Computed values

r2SCAN meta-GGA gives BaPtPb3 (I4mm, no. 107) a magnetization M of 0.00 μ_B/atom. r2SCAN meta-GGA gives LaReB4 (Cmmm, no. 65) a bulk modulus B of 204 GPa. HSEsol predicts that CsAu3Te2 (P-3m1, no. 164) has a volume of 34.4 A^3/atom. Experiment gives Tl2HgSnTe4 (I-42m) a volume of 31.54 Å³/atom (175 K, diffraction). r2SCAN meta-GGA predicts that Tl2HgSnTe4 (I-42m, no. 121) has a volume of 33.9 A^3/atom. r2SCAN meta-GGA gives GdRhBi (P-62m, no. 189) a volume of 22.6 A^3/atom. DFT (PBE) predicts that Pt2Ga (Pnma) has a volumetric mass density of 16.64 g cm⁻³, an E_coh of 5.10 eV atom⁻¹ and a N(E_F) of 0.40 per eV per atom. r2SCAN meta-GGA gives TiCoB3 (Imma) a maximum on-site magnetic moment of 0.14 μ_B, a net magnetization of 0.02 T, a magnitude of the spin polarisation of the Fermi-level density of states of 4 % and an energy advantage of parallel spin alignment over the best alternative arrangement of 0.0 meV per magnetic atom. HSE06 hybrid DFT gives BeSiO3 (I-42d, no. 122) a volume of 10.2 A^3/atom. DFT (PBE) predicts that Rb2LuCl5 (C2/m, no. 12) has a volume of 35.2 A^3/atom. r²SCAN+U gives KBaMnFe3O7 (P63, no. 173) a maximum on-site magnetic moment of 4.17 μ_B, a net magnetization of 0.00 T and an energy advantage of parallel spin alignment over the best alternative arrangement of -237 meV per magnetic atom. a study of an altermagnet's splitting in HSE06 (with r²SCAN+U's k-mesh correction) gives Mg2Ni4GeO8 (I4/mmm, no. 139) a mean altermagnetic spin-splitting energy calculated with the HSE06 hybrid functional of 0.053 eV. HSE06 hybrid DFT gives yttrium borate (YBO3) (R-3c, no. 167) a computed bandgap energy of 7.05 eV.